{"compound": "AuSbAs", "space_group": "No. 198", "method": "r²SCAN", "R(589 nm) [%]": 60.17, "RI at 589 nm": 3.842, "589 nm extinction coefficient": 3.891, "RI at 193 nm": 1.138, "193 nm extinction coefficient": 2.003}
{"compound": "Co3Al3Si", "space_group": "R-3m", "method": "GGA-PBEsol", "net magnetic moment μ [μB per atom]": 0.10}
{"compound": "IrCo₃Al₄", "space_group": "No. 123", "method": "PET-OMat-S (machine-learned potential)", "lowest zone-center optical phonon frequency (negative if imaginary) [cm^-1]": 98.86}
{"compound": "CaTaN2", "space_group": "I41/amd", "method": "PET-OMAD-S (machine-learned potential)", "V/N [A^3/atom]": 11.7}
{"compound": "alpha-Ga₄GeO₈", "system": "uniaxial strain ε = +3% along [010]", "experimental value": "unstrained Ga4GeO8 (C2/m): volume 10.84 Å³/atom (diffraction)", "method": "GFN1-xTB (tight binding)", "V/N [A^3/atom]": 11.6}
{"compound": "ScVO₃", "space_group": "No. 62", "method": "GGA-PBEsol", "net magnetic moment μ [μB per atom]": 0.40}
{"compound": "Mg₂YAsO₆", "space_group": "No. 146", "system": "ordered, space group R3, 54% unlike pairs", "method": "HSE", "unit cell dimension a [Å]": 5.189, "unit-cell edge length c [Å]": 13.54, "crystallographic density Dx [g/cm³]": 4.867, "mean nearest-neighbour (NN) spacing [Å]": 1.915}
{"compound": "Mg₄ScAlO₇", "space_group": "No. 194", "method": "HSE", "calculated smallest direct gap [eV]": 5.156}